Calculated properties

Sc4YLa3Sb4 (I4mm, No. 107) ([001]–[100] shear strain: +1.8%) was studied in r²SCAN, where its mean distance to the nearest neighbour equals 3.119 Å, its shortest distance from Sc to its first shell of neighbours equals 3.043 Å and its longest distance from Sc to its first shell of neighbours equals 3.167 Å.
InAgMg2Se4 (I-42m, No. 121) (biaxially strained by -0.75% in the (100) plane) was studied in r²SCAN, where its lattice constant c equals 11.68 Å, its density equals 4.509 g/cm³, its mean distance to the nearest neighbour equals 2.587 Å, its shortest distance from Ag to its first shell of neighbours equals 2.662 Å, its longest distance from Ag to its first shell of neighbours equals 2.662 Å and its strain normal to the (100) plane equals 1.040 %.
CrTa5 (C2/m, No. 12) (uniaxial ε_[001] = +2%, ε⊥ = 0) was studied in r²SCAN, where its lowest optical phonon at the zone centre (negative if imaginary) equals 96.34 cm⁻¹.
Ge11C5 (P3m1, No. 156) was studied in GFN1-xTB (tight binding), where its volume equals 18.4 Å³/atom.
Cs2TiBr5I (I4mm) was studied in r²SCAN (remark: without LO-TO splitting), where its highest zone-center phonon frequency equals 252 cm-1.
Within r²SCAN, SnPdPr (P-62m, No. 189) is found to have a formation energy of -1.03 eV/atom.
Within r2SCAN+D3(BJ)-ATM+SOC, RhAg2RbF6 (R-3, No. 148) (biaxially strained by -0.8% in the (11-20) plane) is found to have a volume of 16.1 Å³/atom.
Co3FeCa2Si2P2 (C2, No. 5) (biaxially strained by -2.4% in the (001) plane) was studied in GGA-PBEsol, where its density of states within about 0.2 eV of the Fermi level equals 0.496 states/eV per atom, its energy relative to the unstrained cell equals 15.52 meV/atom and its mean in-plane stress, positive in tension equals -7.793 GPa.
Within PBEsol+DMFT, ZnFeZr2 (P4/mmm, No. 123) is found to have a largest lasting moment of a d shell in the paramagnet of 0.570 μB, a largest instantaneous moment of a d shell of 1.775 μB and a mass enhancement of the quasiparticles of 1.619.
Within GGA-PBEsol, InCu (P63/mmc, No. 194) (-3% [1-100] uniaxial strain) is found to have a lowest optical phonon at the zone centre (negative if imaginary) of 110.7 cm⁻¹.
Ba4ZnCd (Cmmm) was studied in HSE06, where its bulk modulus equals 14 GPa.
VAl3Fe6Si2 (Cmmm, No. 65) (+1.6% [001] uniaxial strain) was studied in HISS, where its calculated band gap equals 0.00 eV.
B7NAs6 (R3) was studied in GGA-PBEsol, where its lowest optical phonon at the zone centre (negative if imaginary) equals 186.3 cm⁻¹, its mean electronic relative permittivity equals 9.943, its long-wavelength refractive index (mean over directions) equals 3.153 and its birefringence (extraordinary less ordinary index) equals 0.021.
In2BiRbI6 (R3, No. 146) was studied in HSE06 (remark: without LO-TO splitting), where its highest zone-center phonon frequency equals 108 cm-1.
half-Heusler IrZrSb was studied in GGA-PBEsol, where its elastic constant C44 equals 78.19 GPa, its Poisson's ratio (Hill average) equals 0.303, its longitudinal speed of sound in a polycrystal equals 4.956 km/s, its transverse speed of sound in a polycrystal equals 2.636 km/s and its elastic Debye temperature equals 319.0 K. As measured, it has a longitudinal speed of sound of 4.479 km/s (polycrystal, 97% dense, 295 K, ultrasonic measurement), a transverse speed of sound of 2.486 km/s (polycrystal, 97% dense, 295 K, ultrasonic measurement) and a Debye temperature of 297 K (polycrystal, 97% dense, from elastic constants, from ultrasonic sound speeds).
HgPb3S4 (P-43m) was studied in LDA, where its volume equals 32.0 Å³/atom.